| formula | symmetry | case | measured | theory | result |
|---|---|---|---|---|---|
| Nb$_2$WMoSe$_8$ | Imm2 | (010) plane strained biaxially by -1.5% | - | PBE+D3(BJ) | a 3.299 Å; cell length b 25.40 Å; lattice parameter c 5.714 Å; crystallographic density D$_x$ 7.611 g cm⁻³; average distance from each atom to its closest neighbor 2.552 Å; minimum first-shell coordination distance d$_{min}$ of Nb 2.571 Å |
| ZnSnO$_2$ | P2$_1$/m | - | - | r²SCAN+D3(BJ) | volume 15 Å³/atom |
| MgZn$_3$O$_4$ | Pmm2 | -0.8% uniaxial deformation along [100] | - | rigid-ion Morse (force field) | volume 12 Å³/atom |
| HFeSe2 | Pnnm | +4.5% biaxial strain in the (100) plane | - | MACE-MPA-0 (machine-learned potential) | elastic strain energy 19.81 meV atom⁻¹; average in-plane stress (σ$_{xx}$ + σ$_{yy}$)/2 (tensile > 0) 4.311 GPa |
| MnFe$_2$PdNi$_2$ | Cm | (001) plane strained biaxially by +1.2% | - | SevenNet-l3i5 (machine-learned potential) | elastic strain energy 2.181 meV atom⁻¹; average in-plane stress (σ$_{xx}$ + σ$_{yy}$)/2 (tensile > 0) 2.278 GPa |
| double perovskite MgLa$_2$TiO$_6$ | - | under 9 GPa pressure | MgLa2TiO6 (P21/c) at ambient pressure: volume 12.10 Å³/atom (diffraction) | GGA-PBE | volume 12 Å³/atom |
| Sn3PbGe4Si4 | Cm | +1% uniaxial strain along [010], other dimensions held | - | vdW-DF-C09 | electronic DOS in a window of about ±0.4 eV centered on the Fermi energy 0.060 states/eV per atom |
| CaCoMnO$_4$ | Pnma | - | - | PBE+U | volume 11 Å³/atom |